DFT results

The (021) surface of Zn5CuPd3 (C2/m) was studied in DFT-r2SCAN, where its work function φ equals 4.46 eV.
Within r2SCAN+U, Cu3Ga2VO6 (C2/m) is found to have a site magnetic moment (max.) of 1.56 μB, a saturation magnetic polarisation J_s of 0.00 T and a min(E_non-FM) − E_FM of -3 meV per magnetic atom.
Within DFT-PBEsol, Sr9O7 (R-3m) is found to have a bulk modulus of 58 GPa.
Within a model fitted to full electron-phonon transport (PBEsol, on bands fitted to HSE06's, with spin-orbit coupling), wurtzite BeTe is found to have a p-type PF_max (averaged over directions, model fitted to full electron-phonon matrix elements) of 19 μW/(cm K²).
μ-Fe7Ta6 was studied in DFT-r2SCAN, where its site magnetic moment (max.) equals 2.60 μB, its saturation magnetic polarisation J_s equals 0.00 T, its magnitude of the spin polarization at the Fermi level equals 0.00 % and its min(E_non-FM) − E_FM equals -16 meV per magnetic atom.
Within DFT-r2SCAN, BiSb3 (R-3m) is found to have a shear modulus of 19 GPa and a Young's modulus of 48 GPa.
Within r2SCAN+rVV10, orthorhombic CdP2 is found to have a shear modulus of 30 GPa and a Young's modulus of 77 GPa.
AlLiC (F-43m) (carriers: electrons) was studied in a model fitted to full electron-phonon transport (PBEsol, on bands fitted to HSE06's), where its n-type PF_max equals 59 μW/(cm K²).
Within full matrix elements in PBEsol, on HSE06's bands, BeZn2HgSe4 (I-42m) (carriers: electrons) is found to have a μ_e from full e–ph matrix elements of 550 cm2/V·s.
PdCu2Te3 (P63/mmc) was studied in DFT-r2SCAN, where its E_form equals -0.13 eV/atom.
Al2O3 (C2/m) was studied in DFT-r2SCAN (remark: without LO-TO splitting), where its highest optical phonon frequency at Γ equals 968 1/cm. Measurements on Al2O3 (corundum, R-3c) find a highest zone-centre phonon of 751 cm⁻¹ (ceramic, Raman backscattering).
SnTiO3 (R3m) was studied in DFT-HSE06, where its calculated E_g (direct) equals 2.89 eV, its calculated E_g^SOC equals 2.71 eV, its calculated density equals 5.67 g cm⁻³ and its energy above the lowest-energy combination of other phases equals 137 meV/atom. Measurements on SnTiO3 (R-3) find a band gap of 1.82 eV (powder, diffuse reflectance).
ErSiS (P3m1) was studied in r2SCAN, from the optical spectrum, where its free-carrier plasma frequency ω_p equals 2.66 eV.
Sb5Se5S2 (C2/m) was studied in G0W0 from r2SCAN, where its G0W0 band narrowing at the Fermi level (r2SCAN starting point) equals -5 %, its width of the occupied bands in r²SCAN-based single-shot GW equals 6.69 eV and its Fermi-level renormalisation factor Z from single-shot GW on r²SCAN equals 0.72.
Within r2SCAN+rVV10, Ga2Ir (Fm-3m) is found to have a shear modulus of 29 GPa and a Young's modulus of 81 GPa.
Sn2GeRuS4 (P1) was studied in DFT-HSE06, where its calculated bandgap equals 1.75 eV.
The (001) surface of Th3As4 (P4/nmm) was studied in DFT-r2SCAN, where its surface energy σ equals 0.74 J/m^2.
Within DFT-r2SCAN, Al2BeGeN4 (Pmn21) is found to have a bulk modulus of 206 GPa.
GaAlS3 (Cm) (temperature: 300) was studied in r2SCAN+rVV10, where its c-axis κ_lat at 300 K from first-principles Boltzmann transport (r²SCAN) equals 9.09 W/(m K).
Within DFT-r2SCAN, TaHfB2N (R3m) is found to have an E_form of -1.12 eV/atom.
Within anisotropic Eliashberg theory in PBEsol, Al7Ti (P4/mmm) is found to have a T_c obtained by solving the anisotropic Eliashberg equations of 5.8 K.
Within DFT-r2SCAN, SrBa4O4 (R-3m) is found to have a calculated density of 5.41 g cm⁻³, an energy above the lowest-energy combination of other phases of 70 meV/atom, a cohesive energy per atom of 4.80 eV/atom and an electronic density of states at the Fermi level N(E_F) of 0.27 per eV per atom.
Within DFT-r2SCAN, PdBe4Al (F-43m) is found to have a calculated bandgap of 0.00 eV.
ScAuTe2 (R3m) was studied in DFT-HSE06, where its E_form equals -0.89 eV/atom.
Mo2V2O11 (Imm2) was studied in DFT-HSE06, where its calculated E_g (direct) equals 3.44 eV and its calculated E_g^SOC equals 2.78 eV.
Within r2SCAN+DMFT at 600 K with no U on the anions, paramagnetic, from the conductivity under 0.5 eV, TiSc2N3 (C2/m) (double counting: following, bands: r2scan, kelvin: 600, wavelength: 633) is found to have a DMFT plasma frequency from the optical conductivity below 0.5 eV of 4.94 eV.
Sb4Te3Se3 (R3m) (temperature: 600, bands: hse06, doping: 20) was studied in Boltzmann transport at a constant relaxation time (r2SCAN's bands fitted to HSE06's, with spin-orbit coupling), where its Seebeck coefficient at 600 K and a hole concentration of 10²⁰ cm⁻³ in the constant relaxation time approximation equals 168 μV/K, its conductivity effective mass at a hole concentration of 10²⁰ cm⁻³ and 600 K equals 0.22 m₀, its p-type N_v*K* at 600 K and a carrier density of 10²⁰ cm⁻³ equals 6.5, its maximum p-type power factor at 600 K (τ = 10 fs) equals 36.5 μW/(cm K²), its p-type PF_max (best axis, 600 K, τ = 10 fs) equals 40.9 μW/(cm K²) and its ratio of the maximum p-type power factor along the best axis to the worst-axis power factor at the same carrier concentration and 600 K equals 1.5.
Within r2SCAN+rVV10, HgZnSe2 (P3221) is found to have a BTE-calculated LTC along the a axis at 300 K using r2SCAN of 1.57 W/(m K), a lattice thermal conductivity along the b axis at 300 K (BTE, r2SCAN) of 1.57 W/(m K), a c-axis κ_lat at 300 K from first-principles Boltzmann transport (r²SCAN) of 1.13 W/(m K), a phonon mean-free-path at a normalised accumulated thermal conductivity of 0.5 at 300 K (Peierls–Boltzmann equation, r²SCAN) of 40.4 nm, a Tr(κ_L)/3 of the isotopically pure material at 300 K (BTE, r2SCAN functional) of 1.43 W/(m K) and a r2SCAN BTE 4ph share of heat-carrying phonon scattering at T = 300 K of 13.1 %.
Within DFT-r2SCAN, La2IrTe (R-3m) is found to have a ratio of the second-largest to the largest principal plasma energy of 0.91, a solar absorptivity of a planar surface of 61 %, a daylight transmittance at a film thickness of 10 nm of 36 %, a quasi-static Q_LSPR (−ε_1/ε_2) at 633 nm of 0.00, a R(633 nm) of 38 % and a reflectivity difference ΔR between polarisations at λ = 633 nm of 3 points.
Within DFT-r2SCAN, Pd5CdS (P4/mmm) is found to have an E_form of -0.33 eV/atom.
Within DFT-PBEsol, the (110) surface of Zr2MoN2 (I4/mmm) is found to have a surface energy σ of 1.72 J/m^2.
MgHf(BO3)2 (R-3) was studied in r2SCAN, quasi-harmonic to first order, where its axial thermal expansivity (1/c)(dc/dT) at 300 K from the r2SCAN meta-GGA equals 13.6 ×10⁻⁶ K⁻¹.